{"compound": "tetragonal Ni₃Cu₂Al₅", "space_group": "P4/mmm", "system": "-3% uniaxial deformation along [110]", "method": "DFT (PBE)", "uniaxial stress (tension positive) [GPa]": -5.561}
{"compound": "monoclinic ScInAl₂N₄", "space_group": "Pm", "method": "PET-OMat-S (machine-learned potential)", "B0 [GPa]": 151}
{"compound": "InScO3", "space_group": "P63/mmc", "system": "on the lattice of InGaO3", "method": "DFT (PBE)", "conduction-band effective mass [m_e]": 0.33}
{"compound": "monoclinic Se₅S", "space_group": "C2", "method": "MACE-MPA-0+D3(BJ) (machine-learned potential)", "remark": "doubtful: it relaxed to a cell whose proportions differ from the given one's by over 8%", "V/N [Å^3/atom]": 28.3}
{"compound": "rhombohedral CaMgPI", "space_group": "R3m", "method": "PBE+D3(BJ)", "hole effective mass mh* harmonically averaged over directions [m_e]": 0.585}
{"compound": "trigonal NbCrN₂", "space_group": "P3m1", "method": "DFT (PBE)", "V/N [Å^3/atom]": 12.0}
{"compound": "palladium", "method": "DFT (PBEsol)", "elastic stiffness coefficient c44 [GPa]": 74.40, "VRH Poisson's ratio": 0.382, "vL (polycrystal) [km/s]": 4.747, "shear sound speed (polycrystalline) [km/s]": 2.076, "elastic-constant Debye temperature TD [K]": 286.0, "experiment": "C44 = 71.2 GPa (0 K, low-temperature limit), Poisson's ratio = 0.375, longitudinal speed of sound = 4.68 km/s (polycrystal), transverse speed of sound = 1900 m/s, or 1.9 km/s (fcc), Debye temperature = 274 K (fcc)"}
{"compound": "Hf2TaMoSi4", "space_group": "Pmm2", "method": "SevenNet-l3i5 (machine-learned potential)", "remark": "doubtful: it relaxed to a cell whose proportions differ from the given one's by over 8%", "B0 [GPa]": 144}